Calculated properties

compound, space group, system, measured, theory, remark, result
CdSbO2F, "P21/m, #11", "free-standing 2D crystal, 2 ML", -, HSE06+D3, -, VBM depth below vacuum 6.81 eV
cadmium germanium phosphide chalcopyrite, -, "Ca_Cd, site fraction 1/8", undoped CdGeP2 (I-42d): band gap = 1.72 eV, DFT-HSE06, -, theoretical widest gap in the density of states around EF 1.719 eV; theoretical energy gap between occupied and unoccupied states 1.719 eV
Ti6In2O, Fm-3m, "(111) surface, 4.8 Å film", -, DFT-r2SCAN, -, specific surface energy 1.96 J/m^2
ScHf2Si2, "P4/mbm, #127", -, -, MACE-MPA-0 (machine-learned potential), -, Voigt–Reuss–Hill shear modulus 88.57 GPa; Hill-averaged Young's modulus 212.9 GPa; elastic tensor component C11 236.6 GPa; elastic tensor component C12 51.84 GPa; elastic tensor component C13 81.38 GPa; elastic tensor component C33 171.8 GPa
Sc4ZrRu5, P4/mmm, "(110) surface, 9.0 Å film", -, MACE-MPA-0 (machine-learned potential), -, specific surface energy 1.86 J/m^2
TaW3S7Te, "P1, #1", "I_S (site 3 of 7), site fraction 1/14", -, mBEEF, -, N(E) within ~0.4 eV of EF 0.186 states/eV per atom
SrCuPtGe2(100), "I-4m2, #119", 6.4 Å thick film, -, r²SCAN+SOC, -, work function 3.71 eV
Nb2Mn3Ge, P63/mmc, -, -, DFT-r2SCAN, doubtful, elastic tensor component C44 74.40 GPa; polycrystalline Poisson's ratio ν (Hill average) 0.194